First-principles data

* Ba₂BiNbO₆ [I4/m, #87]: MACE-MPA-0+D3(BJ) (machine-learned potential) (remark: without LO-TO splitting) ω_max(Γ) 726 cm-1
* BaYMn₂O₆ [P4/mmm, #123]: MACE-MPA-0 (machine-learned potential) (remark: without LO-TO splitting) ω_max(Γ) 472 cm-1
* Ir2Pt5Ge3Si5 [R3m]: PET-OMat-S (machine-learned potential) (remark: without LO-TO splitting) ω_max(Γ) 348 cm-1
* copper(I) dicyanamide (CuC₂N₃) [Cmcm, #63]: rVV10 (remark: without LO-TO splitting) ω_max(Γ) 2323 cm-1 [expt.: highest zone-centre phonon 2294 cm⁻¹ (powder, Raman and infrared spectroscopy)]